Calculated properties

| formula | space group | case | method | result | experiment |
|---|---|---|---|---|---|
| HfSiO4 | Cmmm | - | HSE06 | calculated bandgap 3.52 eV | HfSiO4 (amorphous): band gap 6.0 eV |
| Sc2SiSe | R-3m | - | MACE-MPA-0 (machine-learned potential) | atomic volume 20.5 A^3/atom | - |
| BAl3N3Sb | P3m1 | - | rev-vdW-DF2 | ΔE_f -0.72 eV atom⁻¹ | - |
| Sr2Ta2O7 | Cmc21 | under uniaxial strain of -1.5% in the [010] direction | r²SCAN | unit cell dimension a 3.975 Å; b 26.95 Å; c-axis length 5.720 Å; D_calc 7.038 g/cc; nearest-neighbor distance averaged over all atoms 2.035 Å; shortest bond length from O to its first coordination sphere 1.850 Å | Sr2Ta2O7 (Cmc21): a = 3.94, b = 27.15, c = 5.692 Å (diffraction, on the paper's own axes) |